Calculated properties

Q: What does vdW-DF2 give for PdSeSr2 in #166 (in the unit cell of Ba2PdSe)?
A: The calculated smallest direct gap is 0.974 eV.

Q: What does PET-MAD-S 1.6 (machine-learned potential) give for Mo2RhAl in Pmmm?
A: The formation energy is -0.25 eV per atom.

Task: estimate the r2SCAN0 result for 1T-hafnium(IV) selenide (1 GPa).
Answer: calculated band gap 1.89 eV
Measurements on HfSe2 (CdI2 type, P-3m1) at ambient pressure find a band gap of 1.13 eV (indirect, optical absorption).

Task: estimate the DD-r2SCANH result for AlBGa4N6 in #146 (+2% uniaxial deformation along [0001]).
Answer: calculated band gap 4.44 eV

Q: What does WC give for KLi2Bi in Pmmn?
A: The calculated band gap is 0.26 eV.

Task: estimate the DFT (r2SCAN) result for F6HfZn in #148.
Answer: density 5.127 g/cm³, mean distance to the nearest neighbour 2.005 Å, lattice constant a 5.357 Å, lattice constant c 13.99 Å and mean distance from the Hf site to its 6 nearest neighbours 2.003 Å

Q: What does DFT (PBEsol) give for CdGaSe2Te2Tl in #5?
A: The lowest optical phonon at the zone centre (negative if imaginary) is 41.23 cm⁻¹.

Q: What does DFT (r2SCAN) give for Fe3Ge3Hf2Ru3Ti in #44?
A: The volume is 13.7 Å³ per atom.

Q: What does MS0 give for CuPbSr in #109?
A: The density of states within about 0.2 eV of the Fermi level is 0.457 states/eV per atom.

Q: What does PET-MAD-S 1.6 (machine-learned potential) give for ordered Ba0.5Sr0.5Se0.5Te0.5 in #160?
A: The volume is 36.8 Å³ per atom.

Task: estimate the DFT (PBEsol) result for ZrSn2N4 in R3m (remark: doubtful).
Answer: mean electronic relative permittivity 8.500, mean lattice thermal conductivity at 300 K 17.08 W/(m K), lattice thermal conductivity across the c axis at 300 K 17.17 W/(m K), lattice thermal conductivity along the c axis at 300 K 16.89 W/(m K), mean lattice thermal conductivity at 300 K with a single isotope of each element 17.45 W/(m K) and long-wavelength refractive index (mean over directions) 2.915

Task: estimate the BEEF-vdW result for GeSSc2 in #122.
Answer: formation energy -0.90 eV per atom

Task: estimate the hybrid DFT (HSE06) result for Ba2OP2Sr2 in #139 (remark: without LO-TO splitting).
Answer: highest zone-center phonon frequency 337 cm⁻¹

Q: What does GFN1-xTB (tight binding) give for CuPt-ordered Ga0.5Al0.5As (+1.5% isotropic strain within the (0001) plane)?
A: The energy relative to the unstrained cell is 3.768 meV/atom and the mean in-plane stress, positive in tension is 1.728 GPa.

Task: estimate the SOGGA result for Se2Sr3Te in #164.
Answer: elastic Debye temperature 245.1 K

Task: estimate the HSEsol result for NbGa in Cmcm.
Answer: bulk modulus 181 GPa

Task: estimate the mBEEF result for ordered Ga0.75Al0.25P0.25As0.75 in #156 (-2% isotropic strain within the (0001) plane).
Answer: calculated smallest direct gap 1.431 eV

Q: What does PET-MAD-S 1.6+D3(BJ) (machine-learned potential) give for ordered AuBr0.5I0.5 in #113 (remark: without LO-TO splitting)?
A: The highest zone-center phonon frequency is 228 cm⁻¹.

Q: What does r2SCAN+D4 give for CaCsP in #129 (-1% isotropic strain within the (001) plane)?
A: The energy relative to the unstrained cell is 1.036 meV/atom and the mean in-plane stress, positive in tension is -0.485 GPa.

Q: What does PET-OMat-S (machine-learned potential) give for LaNiO3 in R-3c?
A: The volume is 11.7 Å³ per atom.
Experiment gives it a volume of 11.25 Å³/atom (diffraction).

Q: What does SOGGA give for MgZn4S4Se in R3m (+3% biaxial strain in the (0001) plane)?
A: The calculated smallest direct gap is 1.566 eV.

Q: What does WC give for CsKSe in #131 (in the unit cell of CsRbSe)?
A: The calculated smallest direct gap is 1.788 eV.

Task: estimate the DFT (PBEsol) result for CaCd2Cs2S4 in #12 (+2.4% uniaxial deformation along [100]).
Answer: static dielectric constant 13.3

Q: What does DD-RSH-CAM give for CdI6Pb2 in #162 (-1.5% isotropic strain within the (0001) plane)?
A: The calculated smallest direct gap is 3.875 eV.

Q: What does DFT-LDA give for 2H-YCuO2 in P63/mmc (+1% biaxial strain in the (0001) plane)?
A: The calculated smallest direct gap is 2.668 eV.

Q: What does DFT (PBEsol) give for Al2As4BIn in #38?
A: The elastic Debye temperature is 349.9 K.

Q: What does PBEsol on HSE06 bands + spin-orbit coupling give for Nowotny–Juza lithium zinc arsenide (-2% uniaxial deformation along [110])?
A: The electron mobility at 300 K (mean over directions) is 276.6 cm²/(V s), the electron mobility at 300 K (along the stress) is 253.7 cm²/(V s), the electron mobility at 300 K (across the stress, on average) is 288.1 cm²/(V s), the hole mobility at 300 K (mean over directions) is 288.4 cm²/(V s), the hole mobility at 300 K (along the stress) is 518.3 cm²/(V s) and the hole mobility at 300 K (across the stress, on average) is 173.4 cm²/(V s).
When LiZnAs (F-43m) is measured, the hole mobility is 30 cm²/(V s) (1e+17 carriers per cm³, 295 K, Hall mobility, Hall effect). When unstrained LiZnAs (F-43m) is measured, the electron mobility is 4.8 cm²/(V s).

Q: What does r2SCAN+SOC give for SnTa3 in #223 (-3.6% isotropic strain within the (001) plane)?
A: The volume is 17.7 Å³ per atom.
Experimentally, unstrained SnTa3 (Pm-3n) has a volume of 18.36 Å³/atom (diffraction).

Task: estimate the TASK result for Mg3Zr2TiN6 in C2/m.
Answer: calculated band gap 1.49 eV

Task: estimate the DFT (r2SCAN) result for AlB3P3As in Pm.
Answer: lowest optical phonon at the zone centre (negative if imaginary) 110.4 cm⁻¹

Q: What does DFT (r2SCAN) give for HgP2Rb4 in #166 (remark: without LO-TO splitting)?
A: The highest zone-center phonon frequency is 324 cm⁻¹.

Task: estimate the rVV10 result for Hf3Se2 in I4/mmm (+0.5% uniaxial strain along [110]).
Answer: volume 22.1 Å³ per atom